When chromium antimony trisulfide (Pnma) is calculated with r2SCAN+rVV10, the largest spin moment on one atom is 2.893 μB. In experiments on it, the ordered moment is 2.37 μB (for Cr, neutron powder diffraction).

When a neutral vacant zinc site (Va_Zn) (site 2 of 3) in SnZn6Ag6 (C2/m) (supercell size: 26 atoms, reference: pure elements) is calculated with DFT-HSE06 (remark: doubtful: it includes the strain energy of another functional's geometry), the formation energy is 0.59 eV.

We ran DFT-r2SCAN on the (101) surface of PdAuAl4 (P4/mmm) (10.3 Å film) and found that its surface energy is 1.23 J/m².

When a neutral fluorine interstitial (F_i) in potassium hexafluoroiridate(IV) (P-3m1) (calculated in a cell of 27 atoms) is calculated with DFT-r2SCAN, the net spin moment of the cell is 2 μB and the largest spin moment on one atom is 0.592 μB.

When the (010) surface plane of Ir2YB2 (Fddd) (4.6-Å-thick slab) is calculated with r2SCAN+SOC, the density of states within about 0.2 eV of the Fermi level is 0.609 states/eV per atom.

When a palladium-on-rhodium substitution (Pd_Rh) (site 1 of 3) in AgRh4Sr2Sb3 (P-4m2) (substituted fraction x = 1/16) is calculated with optB88-vdW, the density of states within about 0.4 eV of the Fermi level is 0.686 states/eV per atom.

When NbMoS4 (Cm) is calculated with r2SCAN+rVV10, the theoretical band gap is 0.00 eV.

We ran DFT-HSE06 on NiFe5 (C2/m) (remark: not the ground state) and found that its density of states within about 0.2 eV of the Fermi level is 0.365 states/eV per atom, its spin polarisation near the Fermi level is -49.87 % and its largest spin moment on one atom is 2.956 μB.

We ran TASK on the (110) surface plane of Ag2Pt3 (I4/mmm) (3.9-Å-thick slab) (remark: doubtful) and found that its density of states within about 0.2 eV of the Fermi level is 0.974 states/eV per atom.

When GaAu2Mn (Fm-3m) is calculated with PET-OMat-S (machine-learned potential), the lowest optical phonon at the zone centre (negative if imaginary) is 78.60 cm⁻¹.

We ran r2SCAN+D3(BJ)-ATM on a bromine-on-chlorine substitution (Br_Cl) in RbGeF2Cl (P21/m) (substituted fraction x = 1/6) and found that its substitution energy is 0.39 eV.

We ran DFT-r2SCAN on the (100) surface plane of GaCu2LaGe (P4/nmm) (8.4-Å-thick slab) and found that its mean distance to the nearest neighbour is 2.576 Å, its distance between the film's outermost nuclei is 6.459 Å and its shortest distance between two atoms is 2.390 Å.